Volume: calculated and measured

C3H8NNaO6S (P21/c)
- calculated, r2SCAN+rVV10: 9.02 Å³/atom
- lab: 9.44 Å³/atom (298 K, diffraction)

LiCu2Ge (Fm-3m)
- calculated, PBE: 12.88 Å³/atom
- calculated, HSE06: 12.76 Å³/atom
- calculated, r2SCAN: 12.41 Å³/atom
- calculated, PBEsol: 12.26 Å³/atom
- calculated, LDA: 11.86 Å³/atom
- lab: 12.78 Å³/atom (diffraction)

TmPd2Sn (Fm-3m)
- calculated, PBE: 19.15 Å³/atom
- calculated, r2SCAN+rVV10: 18.38 Å³/atom
- calculated, r2SCAN: 18.69 Å³/atom
- calculated, PET-OMat-S (machine-learned potential): 19.17 Å³/atom
- calculated, PBEsol: 18.53 Å³/atom
- lab: 19.14 Å³/atom (diffraction)

Li3BO3 (P21/c)
- calculated, r2SCAN: 8.59 Å³/atom
- calculated, PBE0: 8.62 Å³/atom
- calculated, PBEsol: 8.62 Å³/atom
- calculated, PBE: 8.91 Å³/atom
- calculated, LDA: 8.17 Å³/atom
- lab: 8.74 Å³/atom (diffraction)